Computed values

| crystal | symmetry | case | experiment | method | result |
|---|---|---|---|---|---|
| ZnNbF6 | Fm-3m | (001) in-plane biaxial strain of -1% | - | DFT-r2SCAN | crystal density 3.610 g/cm³; nearest-neighbor distance averaged over all atoms 1.974 Å; min. Zn–1NN distance 1.982 Å; maximum first-shell Zn–neighbour separation r_max 2.030 Å; relative change in the (001) interplanar spacing 0.403 % |
| AuTlI4 | C2/m | at 0.5 GPa | - | DFT-PBEsol | photon energy at which the absorption coefficient reaches 10 μm⁻¹ 1.027 eV; reflectivity at 589 nm 27.41 %; refractive index at 589 nm 1.992; imaginary refractive index (589 nm) 1.423; refractive index at 193 nm 1.317; imaginary refractive index (193 nm) 1.353 |
| zincblende MgTe | - | at 3 GPa | MgTe (P63mc) at ambient pressure: volume 32.42 Å³/atom (diffraction) | DFT-PBEsol | atomic volume 31 A^3/atom |
| PtNi3Si4 | Cmc21 | strained +0.75% in shear between [100] and [010] | - | DFT-PBEsol | density of states within about 0.4 eV of the Fermi energy 0.285 states/eV per atom; strain energy Es 0.243 meV atom⁻¹; σ_shear 0.834 GPa |